DFT results

| Formula | Symmetry | System | expt. | Functional | Result |
|---|---|---|---|---|---|
| LiAsSe2 | Cc, monoclinic | - | band gap = 1.06 eV (powder) | HSE06 | computed E_g^dir 1.36 eV |
| WPt2 | Immm | - | - | PBEsol | cell volume per atom 15.0 Å^3/atom |
| AuAgLi2 | Fm-3m, cubic | - | - | phonons alone in r²SCAN, at 300 K | electron mean free path at 300 K 13.8 nm |
| Cd2SbI | R-3m | - | - | r²SCAN+rVV10 | magnetic moment 0.00 μ_B/atom |
| RhGaCu2O4 | R-3m, rhombohedral | - | - | r²SCAN | cell volume per atom 11.3 Å^3/atom |
| BeHfB | P63/mmc, hexagonal | - | - | PBEsol | square-wire resistivity ρ (w = 8 nm, T = 300 K) 22.0 micro-ohm cm |
| K3SiF7 | P4/mbm, tetragonal | - | - | HSE06 | computed band gap E_g 8.58 eV |
| LaAlGe | I41md | element: Ge | - | PBEsol, harmonic | 1D u_rms (Ge, 298 K, PBEsol) 0.088 Å |
| Bi2IBr | C2/m, monoclinic | - | - | r²SCAN+rVV10 | mass density 6.81 g/cm3; energy relative to the most stable decomposition products 19 meV/atom; cohesive energy of the solid 2.43 eV atom⁻¹ |
| Bi2Na4Te | C2/m, monoclinic | wavelength: 633, thickness: 10 | - | r²SCAN, from the optical spectrum | conduction-electron plasma energy 2.01 eV |
| GaBr2O6Cl | P1, triclinic | - | - | r²SCAN | formation energy from the elements -0.21 eV atom⁻¹ |
| scheelite-type lutetium orthoarsenate | - | - | - | a calculation of effective masses (r²SCAN on PBE0's structure, without spin-orbit coupling) | mean hole effective mass m_h* 3.47 m₀; m_h* along the lightest direction 2.61 m₀; maximum eigenvalue of the hole effective-mass tensor 10.05 m₀; m*_DOS,h 8.79 m₀; splitting between the top two valence bands at the VBM 0.00 eV; minimum energy spacing between the highest and second-highest valence bands near the band edge 0.00 eV |
| CaAg2 | Imma | - | - | r²SCAN | Drude plasma frequency calculated with r2SCAN 5.26 eV; electrical resistivity of a square nanowire 8 nm wide at 300 K (r2SCAN) 17.3 micro-ohm cm; Ziman resistivity ρ_e-ph at T = 77 K (r²SCAN) 1.58 micro-ohm cm; temperature coefficient of resistivity (TCR) due to electron-phonon scattering at 300 K, calculated with r2SCAN 0.35 % per K; τ_Drude (300 K, r2SCAN) 22.9 fs; ρ_max/ρ_min over crystal directions in r2SCAN 1.82 |
| SrBa2I6 | Immm, orthorhombic | - | - | r²SCAN+rVV10 | magnetic moment 0.00 μ_B/atom |
| AlThSm2C | P4/mmm, tetragonal | - | - | r²SCAN | mass density 7.47 g/cm3; energy relative to the most stable decomposition products 11 meV/atom; N(E_F) 0.43 per eV per atom |
| GaTeCl | Pnnm | - | - | r²SCAN | optical dielectric constant 5.50 |